We ran HISS on LiNbO2 (P63/mmc) and found that its V/N is 9.4 Å³/atom. As measured, it has a volume of 9.66 Å³/atom (diffraction).
We ran PET-MAD-S 1.6 (machine-learned potential) on ScCuAu3Sn (R3m) and found that its V/N is 18.4 Å³/atom.
When Au₂S (aurous sulfide) (P2₁/m) is calculated with r²SCAN-L, the V/N is 22.3 Å³/atom. In the lab, Au2S (Pn-3m) shows a volume of 21.09 Å³/atom (diffraction).
We ran HSE on In₃Al₄P₄Sb₃ (R3m) and found that its V/N is 26.1 Å³/atom.
We ran PBEsol+D3(BJ) on antifluorite sodium selenide and found that its V/N is 24.6 Å³/atom. Experiment gives Na2Se (Fm-3m) a volume of 26.31 Å³/atom (diffraction).
When K₂Au₂SeS₃ (Amm2) is calculated with r²SCAN, the V/N is 25.6 Å³/atom.
When AgAlS₂ (silver aluminium sulfide) (R-3m) is calculated with GGA-PBEsol, the V/N is 19.3 Å³/atom. As measured, AgAlS2 (P3m1) has a volume of 18.14 Å³/atom (diffraction).
When SrTiIrIn (F-43m) is calculated with N12, the V/N is 19.4 Å³/atom.
When GaAl₂BP₄ (R3m) ((0001)-plane biaxial strain: -2.4%) is calculated with GFN1-xTB (tight binding), the V/N is 18.7 Å³/atom.
When TaW₂Mo (Immm) (P = 8 GPa) is calculated with TM, the V/N is 15.8 Å³/atom.
We ran BEEF-vdW on Na₅Ga₂ (R-3m) and found that its V/N is 27.2 Å³/atom.
When Zr2MgIn (Pmmm) is calculated with PET-OMAD-S (machine-learned potential), the V/N is 21.1 Å³/atom.